ScSbSe3 [P2_1/m], +2% uniaxial strain along [100] by rVV10 (remark: without LO-TO splitting) -> highest Γ-point phonon frequency 246 1/cm
LiHTe [Ama2] by r2SCAN+D4 (remark: without LO-TO splitting) -> highest Γ-point phonon frequency 2085 1/cm
Hg4Se3Te [Cm], on the lattice of Cd4Se3Te by MACE-MPA-0 (machine-learned potential) (remark: without LO-TO splitting) -> highest Γ-point phonon frequency 149 1/cm
3R-WS2 [R3m], +2.25% shear strain between [11-20] and [0001] by GFN1-xTB (tight binding) (remark: doubtful: it relaxed to a cell whose proportions differ from the given one's by over 8%; without LO-TO splitting) -> highest Γ-point phonon frequency 445 1/cm [experiment: unstrained WS2 (P63/mmc): highest zone-centre phonon = 438.3 cm⁻¹ (powder, 300 K, infrared reflectance)]
Al3PAs2 [Imm2], at 2 GPa by r²SCAN (remark: without LO-TO splitting) -> highest Γ-point phonon frequency 437 1/cm
AlAuSe2 [R-3m], on the lattice of AuAlS2 by r²SCAN (remark: without LO-TO splitting) -> highest Γ-point phonon frequency 448 1/cm
Ta2PbO6 [C2/m] by vdW-DF2 (remark: without LO-TO splitting) -> highest Γ-point phonon frequency 786 1/cm
omega-phase Ti, +1.5% uniaxial strain along [0001], other dimensions held by HSEsol (remark: without LO-TO splitting) -> highest Γ-point phonon frequency 249 1/cm
RuIrLa4Ca4 [I4/mmm] by PBEsol (remark: without LO-TO splitting) -> highest Γ-point phonon frequency 217 1/cm
Au2AgAl [Cmmm] by PBEsol (remark: without LO-TO splitting) -> highest Γ-point phonon frequency 203 1/cm
InB3Sb4 [Cm] by PBEsol (remark: without LO-TO splitting) -> highest Γ-point phonon frequency 571 1/cm
Be2ZnCdS4 [Pc] by HSE06 (remark: without LO-TO splitting) -> highest Γ-point phonon frequency 571 1/cm
HfHgCl6 [R-3], +4.5% uniaxial strain along [0001], other dimensions held by PBEsol (remark: without LO-TO splitting) -> highest Γ-point phonon frequency 328 1/cm
Ga2AlAu3O6 [C2/m] by r²SCAN (remark: without LO-TO splitting) -> highest Γ-point phonon frequency 692 1/cm
CaClI [C2/m], -1.5% uniaxial strain along [001] by PBEsol+D3 (remark: without LO-TO splitting) -> highest Γ-point phonon frequency 250 1/cm
Sc4Au3Cd [R-3m], at 3 GPa by PBEsol (remark: without LO-TO splitting) -> highest Γ-point phonon frequency 231 1/cm
CaPd2Sn [R-3m], +3% uniaxial strain along [1-100] by r²SCAN (remark: without LO-TO splitting) -> highest Γ-point phonon frequency 218 1/cm
AlGaCa2 [Cmcm] by PBEsol (remark: without LO-TO splitting) -> highest Γ-point phonon frequency 319 1/cm
HgLi2SiTe4 [I-42m] by PET-OMat-S (machine-learned potential) (remark: without LO-TO splitting) -> highest Γ-point phonon frequency 357 1/cm
Zn3MgS4 [P3m1] by r²SCAN (remark: without LO-TO splitting) -> highest Γ-point phonon frequency 394 1/cm
BiCd2SbO6 [R-3] by SevenNet-0 (machine-learned potential) (remark: without LO-TO splitting) -> highest Γ-point phonon frequency 601 1/cm
Rb3LaCl6 [R-3] by r2SCAN+D3(BJ)-ATM (remark: without LO-TO splitting) -> highest Γ-point phonon frequency 254 1/cm
In4NP2As [P-4m2] by PET-OMat-S (machine-learned potential) (remark: without LO-TO splitting) -> highest Γ-point phonon frequency 384 1/cm
HfIn3N4 [Pm-3m] by r²SCAN (remark: without LO-TO splitting) -> highest Γ-point phonon frequency 479 1/cm
CuIn2AsSe2 [I-4m2] by WC (remark: without LO-TO splitting) -> highest Γ-point phonon frequency 222 1/cm
Pt3Co [Pm-3m], +1.2% shear strain between [110] and [001] by PBEsol (remark: without LO-TO splitting) -> highest Γ-point phonon frequency 206 1/cm
MoW3S2Se6 [P3m1], +0.75% biaxial strain in the (0001) plane by rVV10 (remark: without LO-TO splitting) -> highest Γ-point phonon frequency 393 1/cm
Ir2VTaO8 [Immm], +1% biaxial strain in the (001) plane, other dimensions held by PET-OMat-S (machine-learned potential) (remark: without LO-TO splitting) -> highest Γ-point phonon frequency 777 1/cm
Mg2CaBN3 [P63/mmc], -1% biaxial strain in the (0001) plane by HSE06 (remark: without LO-TO splitting) -> highest Γ-point phonon frequency 1835 1/cm
Pd8NbTa3 [C2/m] by PBEsol (remark: without LO-TO splitting) -> highest Γ-point phonon frequency 217 1/cm
GeSn9 [R3m] by r²SCAN (remark: without LO-TO splitting) -> highest Γ-point phonon frequency 216 1/cm
Ga2Al4P3Sb3 [P3m1] by r²SCAN (remark: without LO-TO splitting) -> highest Γ-point phonon frequency 442 1/cm